Computed values

- Sn4SSe7 (P3m1, No. 156), point defect I_{Se} (site 5 of 7), 1 out of 21: PBE+D3(BJ) (remark: doubtful) computed widest gap in the density of states around EF 0.233 eV
- CaZnF4 (Cmmm), Ag substituting for Ca, 1 in 4: DFT (PBEsol) computed widest gap in the density of states around EF 3.153 eV, computed energy separation between the highest filled and lowest empty states 0.000 eV
- Mo2STe3 (P3m1), neutral Te vacancy (site 2 of 3), 24-atom cell: PBE0@PBE computed widest gap in the density of states around EF 1.277 eV, computed energy separation between the highest filled and lowest empty states 1.277 eV
- LiOH (lithium hydroxide), freestanding sheet: revPBE computed widest gap in the density of states around EF 3.874 eV, computed energy separation between the highest filled and lowest empty states 3.874 eV
- LaLuO3 (P-3m1), neutral O vacancy (12-fold site), 30-atom cell: r2SCAN meta-GGA computed widest gap in the density of states around EF 2.823 eV, computed energy separation between the highest filled and lowest empty states 1.234 eV; vs experiment: undoped LaLuO3 (perovskite, Pnma): optical gap 5.6 eV
- AgI (silver iodide) (I4/mmm, No. 139), point defect S_{I}, biaxial ε∥ = -0.8% on (001), doping level 1/16: DFT (PBE) computed widest gap in the density of states around EF 0.404 eV, computed energy separation between the highest filled and lowest empty states 0.000 eV; vs experiment: undoped AgI (cubic): band gap 2.8 eV
- In2AlP2As (I-4m2, No. 119), point defect Si_{As}, 1 out of 5: DFT (PBEsol) computed widest gap in the density of states around EF 0.826 eV, computed energy separation between the highest filled and lowest empty states 0.000 eV
- Zn2MgO3 (P3m1, No. 156): HSE06@PBE computed widest gap in the density of states around EF 2.997 eV, computed energy separation between the highest filled and lowest empty states 2.997 eV; vs experiment: Zn2MgO3 (alloy, P63mc): band gap 3.99 eV (film, optical transmission)
- Sc2In2AlN5 (Imm2): DFT (PBE) computed widest gap in the density of states around EF 1.487 eV, computed energy separation between the highest filled and lowest empty states 1.487 eV
- 3C-gallium phosphide: DFT (PBE) computed widest gap in the density of states around EF 1.551 eV, computed energy separation between the highest filled and lowest empty states 1.551 eV; vs experiment: band gap 2.26 eV (cubic, 300 K)
- ScSbO4 (I-4, No. 82), point defect Cd_{Sc}, 1 out of 8: PBE0 computed widest gap in the density of states around EF 4.122 eV, computed energy separation between the highest filled and lowest empty states 1.521 eV, total magnetization of the cell 1 μ_B, largest on-site spin moment 0.193 μ_B
- Zn2SrP2 (P-3m1, No. 164): DFT (PBE) computed widest gap in the density of states around EF 0.820 eV, computed energy separation between the highest filled and lowest empty states 0.820 eV; vs experiment: optical gap 1.7 eV (an indirect gap, at an unstated temperature, from a diffuse-reflectance Tauc plot, on a powder)
- YScGaN3 (P3m1), C substituting for N (next to 3 Ga and 3 Sc), 1 in 12: HSE06 hybrid DFT (remark: doubtful) computed widest gap in the density of states around EF 0.534 eV, total magnetization of the cell 0.999 μ_B
- GeSi5N8 (Pm, No. 6), point defect S_{N} (site 3 of 8), 1 out of 16: DFT-LDA computed widest gap in the density of states around EF 2.015 eV, computed energy separation between the highest filled and lowest empty states 0.158 eV
- MgZnO2 (Cm), neutral O vacancy (site 5 of 6), 24-atom cell: HSE06@PBE computed widest gap in the density of states around EF 2.905 eV, computed energy separation between the highest filled and lowest empty states 2.905 eV; vs experiment: MgZnO2 (alloy, P63mc): band gap 4.5 eV (film)
- Al2PAs (R3m, No. 160), point defect Pb_{Al} (next to 3 As and 1 P), -1% biaxial strain in the (0001) plane (cubic {111}), 1 in 14 substituted: DFT-LDA computed widest gap in the density of states around EF 0.916 eV, computed energy separation between the highest filled and lowest empty states 0.000 eV